crystal & symmetry & functional & remark & result & experiment \\
\hline
BaPd$_{3}$Al$_{5}$ & Cmcm & DFT-r2SCAN & metallic, and in good metals electrons carry most of the heat & bulk over shear modulus 2.36; longitudinal sound speed 5.06 km/s; transverse sound speed 2.63 km/s; mean sound speed 2.94 km/s; Debye temperature 326 K; minimum lattice thermal conductivity 0.80 W/(m K) & - \\
CaLaMgGa & F$\bar{4}$3m & DFT-r2SCAN & - & elastic constant (C11) 60.6 GPa; elastic constant (C12) 29.4 GPa; elastic constant (C44) 36.8 GPa & - \\
CsGaUO$_{2}$(PO$_{4}$)$_{2}$ & P$\bar{1}$ & DFT-r2SCAN & - & quadrupole coupling size (Ga) 9.09 MHz; highest NQR line (Ga) 4.81 MHz; field gradient Vzz (U) 96.0 ×10²¹ V/m²; field gradient's asymmetry (U) 0.06 & - \\
AuInSe$_{2}$ & P$\bar{4}$2$_{1}$m & r²SCAN+rVV10 & - & mean Bader basin volume (Au) 28.0 Å³; mean Bader basin volume (In) 19.4 Å³; mean Bader basin volume (Se) 29.9 Å³ & - \\
Rh$_{2}$CoGa & Fm$\bar{3}$m & DFT-r2SCAN & - & mean Bader charge (Rh) -0.54 e; mean Bader charge (Co) 0.46 e; mean Bader charge (Ga) 0.63 e & - \\
CsPuO$_{4}$ & P2$_{1}$/c & r²SCAN+U & - & nearest neighbours (Pu–O) 1.81 Å; nearest neighbours (Cs–O) 3.02 Å & - \\
froodite (PdBi$_{2}$) & - & DFT-r2SCAN & - & colour CIELAB (L*) 84; colour CIELAB (a*) 0.00; colour CIELAB (b*) 0.00; colour CIELAB (C*) 0.00 & - \\
NdMnSbO & P4/nmm & DFT-r2SCAN & - & shear modulus 36.7 GPa; Young's modulus 93.2 GPa; Poisson ratio 0.27; density 6.68 g/cm³; hydrostatic bulk modulus 66.4 GPa; universal anisotropy index 0.31 & - \\
Ti6RhSb2 & P-62m & DFT-r2SCAN & - & mean Bader charge (Ti) 1.05 e; mean Bader charge (Rh) -2.60 e; mean Bader charge (Sb) -1.86 e & - \\
Na$_{3}$AcO$_{3}$ & Pm$\bar{3}$m & DFT-r2SCAN & - & field gradient Vzz (Na) 3.16 ×10²¹ V/m²; field gradient's asymmetry (Na) 0.00; quadrupole coupling size (Na) 7.95 MHz; highest NQR line (Na) 3.97 MHz; field gradient Vzz (Ac) 0.00 ×10²¹ V/m²; field gradient Vzz (O) -6.07 ×10²¹ V/m² & - \\
NaZnMoO$_{4}$(OH) & Pnma & DFT-r2SCAN & - & volume 12.3 Å³ per atom & volume 12.46 Å³/atom (diffraction) \\
AlB2-type GdB$_{2}$ & - & DFT-r2SCAN & - & log moment slope with log volume -0.02; hydrostatic bulk modulus 149 GPa & - \\